We ran DFT (PBEsol) on WVO4 (Cmmm) (spins alternating (110) planes) and found that its density of states within about 0.4 eV of the Fermi level is 0.492 states/eV per atom and its largest spin moment on one atom is 1.542 μB.
We ran HSE06@PBE on Hf$_2$SiN$_4$ (I$\bar{4}$2d) (keeping the Ge$_2$SiN$_4$ lattice) and found that its calculated smallest direct gap is 2.516 eV.
When tetragonal lanthanum niobate is calculated with DFT (PBE), the density is 5.686 g/cm³, the mean distance to the nearest neighbour is 1.982 Å, the lattice constant a is 5.429 Å, the lattice constant c is 11.72 Å and the mean distance from the La site to its 8 nearest neighbours is 2.522 Å. When LaNbO4 (monoclinic, C2/c) is measured, the density is 5.906 g/cm³ (powder, X-ray density, XRD unit cell).
When RbAuSe (Cmcm) (+2.4% biaxial strain parallel to (100)) is calculated with DFT (PBEsol) (remark: without LO-TO splitting), the highest zone-center phonon is 230 cm-1.
We ran EAM (force field) on Co$_3$Ag (Pmmm) and found that its bulk modulus is 151 GPa.
When 2H-WTe2 (P63/mmc) is calculated with GW (G0W0 from PBE), the calculated smallest direct gap is 1.379 eV.
We ran HSE06@PBE on CsPbCl3 (Pnma) and found that its calculated smallest direct gap is 4.358 eV.
We ran DFT (PBE) on ScHgGe (F$\bar{4}$3m) and found that its lowest optical phonon at the zone centre (negative if imaginary) is 122.5 cm⁻¹.
When Ba2TiNbTe6 (P-3m1) is calculated with DFT (PBEsol), the volume is 30.8 Å³/atom.
We ran DFT (PBE) on MnCo$_2$Pd (P4mm) (+3% [110] uniaxial strain, lateral dimensions fixed) and found that its magnetic moment is 1.86 μB/atom.
When SnCuO$_2$ (Pm) is calculated with PBE+U+D3, the density of states within about 0.4 eV of the Fermi level is 0.359 states/eV per atom.
When Hf2ZrWN4 (Cmmm) is calculated with DFT (PBEsol), the density is 12.90 g/cm³, the mean distance to the nearest neighbour is 2.217 Å, the lattice constant a is 6.265 Å, the lattice constant b is 8.921 Å, the lattice constant c is 3.170 Å and the mean distance from the W site to its 6 nearest neighbours is 2.206 Å.
We ran DFT (r2SCAN) on Zr$_2$CN (P4/mmm) and found that its volume is 12.6 Å³/atom.
We ran DFT (PBEsol) on SrCaCo$_2$O$_5$ (Pmmm) (-2.4% biaxial strain parallel to (001)) and found that its lattice constant a is 3.496 Å, its lattice constant b is 5.238 Å, its lattice constant c is 5.485 Å, its density is 5.383 g/cm³, its mean distance to the nearest neighbour is 1.961 Å and its shortest distance from O to its first shell of neighbours is 1.748 Å.
When ordered Sn$_{0.125}$Si$_{0.875}$ (Amm2) (-2% biaxial strain parallel to (001)) is calculated with CHGNet 0.3.0 (machine-learned potential), the volume is 22.0 Å³/atom.
We ran PET-OMat-S (machine-learned potential) on CoCu$_3$ (Fm$\bar{3}$m) and found that its volume is 11.6 Å³/atom.
When TaMoS$_4$ (P$\bar{6}$m2) is calculated with DFT-LDA (remark: doubtful: it includes the strain energy of another functional's geometry), the formation energy is -1.15 eV/atom.
We ran MACE-MPA-0 (machine-learned potential) on In2Ga2N3As (Pmm2) (+1% biaxial strain in the (100) plane) and found that its volume is 16.5 Å³/atom.
We ran rSCAN on Heusler MnRh$_2$Sn and found that its density of states within about 0.2 eV of the Fermi level is 0.317 states/eV per atom, its mean Fermi velocity is 5.922 10⁵ m/s, its spin polarisation near the Fermi level is 50.98 % and its largest spin moment on one atom is 3.910 μB.
We ran hybrid DFT (HSE06) on lithium tantalate (P2$_1$/c) and found that its calculated band gap is 5.59 eV. As measured, LiTaO3 (R3c) has a band gap of 4.8 eV (powder, UV-vis diffuse reflectance).
We ran MACE-MPA-0 (machine-learned potential) on ordered Hf$_{0.5}$Zr$_{0.5}$O$_2$ (Pc) (biaxially strained by +2.25% in the (010) plane, cell otherwise fixed) and found that its energy relative to the unstrained cell is 18.20 meV/atom and its mean in-plane stress, positive in tension is 10.83 GPa.
When L12 LuPt$_3$ (Pm$\bar{3}$m) is calculated with PET-OMat-S (machine-learned potential), the volume is 16.9 Å³/atom. In experiments on it, the volume is 16.33 Å³/atom (diffraction).
When CdTaO3 (Pm-3m) is calculated with vdW-DF, the density of states within about 0.2 eV of the Fermi level is 0.417 states/eV per atom, the shear modulus (Hill average) is 60.23 GPa, the Young's modulus (Hill average) is 163.2 GPa, the elastic constant C11 is 348.5 GPa, the elastic constant C12 is 107.2 GPa and the elastic constant C44 is 36.32 GPa.
When Li$_2$TaNbO$_6$ (R$\bar{3}$) is calculated with WC (remark: doubtful: it includes the strain energy of another functional's geometry), the formation energy is -2.68 eV/atom.
When Sn$_3$GeS$_2$Se$_6$ (P$\bar{3}$m1) (+1.6% biaxial strain parallel to (0001)) is calculated with PBE+D3(BJ), the volume is 24.2 Å³/atom.
We ran MACE-MPA-0 (machine-learned potential) on ordered AlP$_{0.5}$As$_{0.5}$ (R3m) and found that its elastic constant C44 is 34.75 GPa, its Poisson's ratio (Hill average) is 0.312, its Vickers hardness (empirical estimate) is 5.892 GPa, its longitudinal speed of sound in a polycrystal is 6.874 km/s, its transverse speed of sound in a polycrystal is 3.591 km/s and its elastic Debye temperature is 427.3 K.
When Co4NiSi10 (C2/m) (-3.6% uniaxial strain along [010]) is calculated with optB88-vdW, the density of states within about 0.4 eV of the Fermi level is 0.298 states/eV per atom, the energy relative to the unstrained cell is 9.543 meV/atom and the uniaxial stress, positive in tension is -6.014 GPa.
We ran rev-vdW-DF2 on Pb5C3Ge2 (P3m1) (at 4.5 GPa) and found that its density of states within about 0.2 eV of the Fermi level is 0.282 states/eV per atom.
When KLaZr$_2$O$_6$ (P4/mmm) is calculated with DFT (r2SCAN) (remark: doubtful: it includes the strain energy of another functional's geometry), the formation energy is -3.54 eV/atom.
We ran rVV10 on ordered AlAs$_{0.5}$Sb$_{0.5}$ (P$\bar{4}$m2) and found that its electron effective mass is 0.12 m_e.
When GeSSe (P3m1) is calculated with DFT-LDA, the density of states within about 0.2 eV of the Fermi level is 0.209 states/eV per atom, the shear modulus (Hill average) is 21.63 GPa, the Young's modulus (Hill average) is 55.56 GPa, the elastic constant C11 is 133.8 GPa, the elastic constant C12 is 60.67 GPa and the elastic constant C13 is 18.03 GPa.
We ran DFT (PBEsol) on PdCoSi$_4$ (P4/mmm) (+2.25% biaxial strain parallel to (001)) and found that its lattice constant a is 3.871 Å, its lattice constant c is 5.671 Å, its density is 5.426 g/cm³, its mean distance to the nearest neighbour is 2.352 Å, its shortest distance from Co to its first shell of neighbours is 2.328 Å and its longest distance from Co to its first shell of neighbours is 2.328 Å.